{"formula": "Sn₂SeTe", "sg": "No. 166", "case": "neutral V_{Se} defect, 28-atom simulation cell", "xc": "PBE", "remark": "doubtful", "total spin moment per cell [μB]": 0.197, "maximum local spin moment [μB]": 0.019}
{"formula": "AlTi₄CN₂", "sg": "No. 156", "xc": "LAK", "DOS near E_F (about ±0.4 eV) [states/eV per atom]": 0.346}
{"formula": "Zr₂TiN₃ (zirconium titanium nitride)", "sg": "No. 164", "case": "neutral V_{Zr} defect, 24-atom supercell, referenced to the pure elements", "xc": "PBEsol", "E_form [eV]": 3.57}
{"formula": "2H-InAs", "case": "neutral Oᵢ defect, 36-atom simulation cell", "xc": "PBE", "computed E_LUMO − E_HOMO [eV]": 0.016}
{"formula": "SnGe₄ (tin germanide)", "sg": "No. 12", "case": "P_{Ge} defect (site 1 of 4), 6.25% P substitution", "xc": "PBE", "unit-cell edge length a [Å]": 13.88, "unit-cell parameter b [Å]": 4.240, "c [Å]": 10.23, "mean distance between the dopant and its 4 nearest neighbours [Å]": 2.516, "ΔV/V (per-atom volumes) [%]": -0.004}
{"formula": "intermetallic NiFe", "sg": "No. 51", "case": "(0 0 1) facet, d_slab = 17.2 Å", "xc": "EAM (force field)", "surface energy γ [J/m²]": 1.57}
{"formula": "LiCuIn2Te4", "sg": "I-4", "xc": "PBE+D3(BJ)", "mean atomic volume [A^3/atom]": 31.1}
{"formula": "In₃As₂Sb", "sg": "No. 119", "case": "(1 0 0) facet, d_slab = 4.4 Å", "xc": "SCAN", "remark": "doubtful: it includes the strain energy of another functional's geometry", "surface energy γ [J/m²]": 0.43}
{"formula": "La₂Sb (lanthanum antimonide)", "sg": "No. 139", "case": "(1 0 0) facet, d_slab = 4.7 Å", "xc": "PBEsol", "DOS near E_F (about ±0.2 eV) [states/eV per atom]": 1.770}
{"formula": "Sc3In2N5", "sg": "Immm", "xc": "RPBE", "direction-averaged hole mass m_h (harmonic mean) [mₑ]": 0.546}
{"formula": "Ga₂InP₂As", "sg": "No. 44", "xc": "PBE", "computed electronic band gap [eV]": 0.46}
{"formula": "Ni6CuIn2Au3", "sg": "Pmm2", "xc": "PBE", "remark": "doubtful: it includes the strain energy of another functional's geometry", "E_mix (ref. Ni₆CuIn₅ and Ni₆CuAu₅, both Pmm2) [meV per atom]": -31.59}
{"formula": "HfSe2", "case": "P substituting for Se in a sheet, under -0.8% of biaxial strain in its plane, 7.14% P", "xc": "PBE", "remark": "doubtful", "total spin moment per cell [μB]": 0.000, "maximum local spin moment [μB]": 0.000}
{"formula": "orthorhombic PbF₂", "case": "(0 0 1) facet, d_slab = 15.7 Å", "xc": "HSE06@PBE", "computed minimum direct band gap [eV]": 5.907, "observed": "bulk PbF2 (Fm-3m): band gap = 5.84 eV (298 K, reflectance)"}
{"formula": "ScGaAl2P4", "sg": "Pm", "xc": "PBEsol", "formation energy per atom [eV/atom]": -0.57}
{"formula": "K₂PtC₂ (potassium platinum carbide)", "case": "film with its surfaces parallel to the (11-20) planes, slab thickness of about 10 Å, indexed in the ordered cell, K atoms nearest the surface replaced with Na", "xc": "TPSS", "computed minimum direct band gap [eV]": 0.312}
{"formula": "Nb₈As₇P", "sg": "No. 1", "xc": "PBE", "mean atomic volume [A^3/atom]": 17.5}
{"formula": "BaSrHf₂O₆ (barium strontium hafnium oxide)", "sg": "No. 38", "xc": "revPBE", "computed electronic band gap [eV]": 3.69}
{"formula": "KLuF₄ (potassium lutetium fluoride)", "sg": "No. 166", "xc": "PET-MAD-S 1.6 (machine-learned potential)", "lowest q = 0 optical phonon frequency ν_opt (minus sign if imaginary) [cm^-1]": 84.67}
{"formula": "Zn₅MgHg₂S₄Te₄", "sg": "No. 1", "xc": "TPSS", "remark": "doubtful: it includes the strain energy of another functional's geometry", "E_mix (ref. HgZn₃S₂Te₂ and HgMg₃S₂Te₂, both Cm) [meV per atom]": -12.72}
{"formula": "Si₂CGe", "sg": "No. 160", "case": "neutral Ge_{C} defect, biaxially strained by +0.5% in the (0001) plane (ordered-cell indices), supercell of 28 atoms", "xc": "PBE", "mean radial displacement of the defect's first coordination shell (positive outward) [Å]": 0.342, "greatest distance moved by any host atom [Å]": 0.401}
{"formula": "PtZrS₂Se₂", "sg": "No. 6", "case": "free-standing 2D crystal, 1 ML", "xc": "r2SCAN+D3(BJ)", "formation energy per atom [eV/atom]": -0.92}
{"formula": "MgZn₃O₄ (magnesium zinc oxide)", "sg": "No. 44", "xc": "PBEsol", "unit-cell edge length a [Å]": 3.439, "unit-cell parameter b [Å]": 8.797, "c [Å]": 5.946, "volumetric mass density [g/cc]": 5.252, "mean distance to the closest neighbouring atom [Å]": 1.977, "closest atom–atom distance [Å]": 1.957}
{"formula": "Al₃InAsPSb₂", "sg": "No. 8", "xc": "PBEsol", "average distance d_avg from Al to the 4 nearest atoms [Å]": 2.563}